Calculations on a (001) slab of TaMoN [P4/nmm] with r2SCAN meta-GGA (remark: on (001), with the saddle 0.24 eV below the gas) yield an activation barrier E_a for dissociative adsorption of H2O(g) calculated with the r2SCAN functional of 0.00 eV. With r2SCAN meta-GGA, we obtain for HfPtAl [P-62c] an elongation of the equilibrium morphology of 1, a flatness of the equilibrium crystal habit of 1.12, a largest {hkl} Wulff area fraction of 44 %, a Wulff-averaged surface energy of 1.976 J m-2, a formation energy at a particle size of 5 nm of -0.851 eV per atom and an equilibrium crystal shape (ECS) sphericity Ψ of 0.96. Calculations on MgCd2Se3 [Cc] with r2SCAN+rVV10 yield an incompressibility of 53 GPa. Calculations on a C interstitial defect in HoY3Fe4Ge8O28 [P1] with r2SCAN+U (remark: with the framework broken) yield a binding energy E_b of one inserted C atom of -3.12 eV. With r2SCAN meta-GGA, we obtain for a B interstitial defect in Ni2Si3 [P63/mmc] (remark: with one Ni atom pushed out of its site, with the framework broken) a binding energy E_b of one inserted B atom of -1.38 eV. With r2SCAN meta-GGA, we obtain for LaAu4Cd2 [I4/mmm] an incompressibility of 103 GPa. With G₀W₀@r2SCAN, with the vacuum from r2SCAN, we obtain for a (10-1) slab of Mg5HgO6 [C2/m] (atoms: as cut) an IP (G0W0) of 5.70 eV and an electron affinity χ at the G_0W_0 level of 1.77 eV. Calculations on a (011) slab of KNa2CrO4 [I-42m] with r2SCAN+U yield an adsorption energy of H2O at a cation site of -0.90 eV, an adsorption energy of NH3 at a cation site of -0.66 eV and a ΔΔE_ads(H2O − NH3) at a metal/metalloid ion site of -0.23 eV. Calculations on a (100) slab of CsBe4(BO3)3 [Pnma] with r2SCAN meta-GGA yield a surface energy of 0.74 J m-2. Calculations on marcasite-type RuN2 with r2SCAN meta-GGA yield a net magnetic moment μ of 0.00 μ_B/atom. Calculations on Ba2Fe6O11 [Pnnm] with r2SCAN+U yield a density ρ of 4.88 g/cm3 and a ΔE vs. competing phases of 10 meV atom⁻¹. Calculations on a (110) slab of Sc6In2O [Fm-3m] with r2SCAN meta-GGA yield an electron work function of 3.43 eV. With r2SCAN meta-GGA, we obtain for a neutral S vacancy in CuSbS2 [Pnma] (sulfur-rich environment) a formation enthalpy of 1.69 eV. With r2SCAN meta-GGA, we obtain for LaNiCd [Cmcm] a density ρ of 7.63 g/cm3, a ΔE vs. competing phases of 19 meV atom⁻¹, a cohesive energy of the solid of 3.55 eV per atom and a density of states at the Fermi level of 0.63 per eV per atom. With RPBE, we obtain for a (100) slab of A15 Mo3Os [Pm-3n] an E_ad of H using RPBE of -0.70 eV, a ΔE_OH* (RPBE) of -1.301 eV and an E_ads(H) − E_ads(OH) (RPBE) of 0.61 eV. Calculations on a (001) slab of Cu2CdSiSeS3 [Cm] with r2SCAN+rVV10 yield a CBM depth below vacuum (semi-local functional) of 3.71 eV and a semilocal ionisation potential IP = E_vac − E_V of 4.98 eV. With r2SCAN meta-GGA, we obtain for a (312) slab of TiMo7 [P4/mmm] a surface energy of 3.11 J m-2. Calculations on Ba3La4O9 [R3] with r2SCAN meta-GGA yield a r2SCAN high-frequency relative permittivity of 3.96. With r2SCAN meta-GGA, we obtain for a neutral Sn vacancy in Ca2Pd2Sn [C2/c] a net moment change per monovacancy (ΔM_vac) of 0.00 μB. With r2SCAN meta-GGA, we obtain for La2NiOsO6 [P21/c] a net magnetic moment μ of 0.00 μ_B/atom. With r2SCAN+rVV10, we obtain for Y3H2 [P-3m1] a density ρ of 4.27 g/cm3, a ΔE vs. competing phases of 80 meV atom⁻¹, a cohesive energy of the solid of 3.95 eV per atom and a density of states at the Fermi level of 0.47 per eV per atom. Calculations on a (0001) slab of MnCo2Ga4 [R-3m] with r2SCAN meta-GGA (remark: on (0001), next to Ga) yield a final-state energy for NH3 dissociation onto adjacent sites (r2SCAN) of -0.38 eV. Calculations on ScIn2Sn [P4/mmm] with r2SCAN meta-GGA yield a density ρ of 7.02 g/cm3, a ΔE vs. competing phases of 37 meV atom⁻¹, a cohesive energy of the solid of 3.35 eV per atom and a density of states at the Fermi level of 0.45 per eV per atom. With r2SCAN meta-GGA, we obtain for Ti5Se [C2/m] an incompressibility of 107 GPa. Calculations on Ba8Sr23TiO32 [Pmmm] with PBE0 (remark: the magnetic order is undecided) yield a net magnetic moment μ of 0.03 μ_B/atom. With r2SCAN meta-GGA, we obtain for a (001) slab of HfGa2 [I41/amd] an electron work function of 3.96 eV. Calculations on ordered Mg0.5Cd0.5Se [Pna21] with r2SCAN+rVV10 yield an E_form of -1.09 eV per atom. Calculations on V2CP MAX phase with r2SCAN meta-GGA yield a net magnetic moment μ of 0.00 μ_B/atom. With r2SCAN meta-GGA, we obtain for Al5Ti3N8 [R-3m] an atomic volume of 8.8 Å3/atom. As measured, FeO (rock salt, Fm-3m) has a highest zone-centre phonon of 320 cm⁻¹ (inelastic neutron scattering). Calculations on FeO [C2/c] with r2SCAN+U yield a maximum IR mode intensity of 438 km/mol per formula unit, a summed intensity of all IR-active modes per unit volume of 61.96 km/mol per Å³, a fraction of the total IR intensity in the strongest line of 34 % and a frequency of the highest optical mode at q = 0 neglecting LO–TO splitting of 522 cm⁻¹. Experimentally, LiCoPO4 (Pnma) has an ordered moment of 3.54 μB (for Co, at a low temperature, by neutron diffraction, on a single crystal). Experimentally, LiCoPO4 (olivine, orthorhombic, Pnma) has a saturation moment per atom of 0.5143 μB (along b, pulsed-field magnetization). With r2SCAN+U, we obtain for LiCoPO4 [Cc] a largest atom-resolved magnetic moment of 2.54 μB, a μ_0M_s of 0.00 T and a ferromagnetic stabilization energy relative to the lowest competing magnetic order of -1 meV per magnetic atom. With r2SCAN meta-GGA, we obtain for the (31-1) surface of MgHf3N4 [C2/m] (remark: on (31−1), next to Hf and N) an activation barrier E_a for dissociative adsorption of H2(g) calculated with the r2SCAN functional of 0.45 eV, a ΔE‡_diss(H2*, r²SCAN) of 0.58 eV, a TS energy for H2 bond scission calculated with the r2SCAN meta-GGA of 0.45 eV and a final-state energy for H2 dissociation onto adjacent sites (r2SCAN) of 0.15 eV.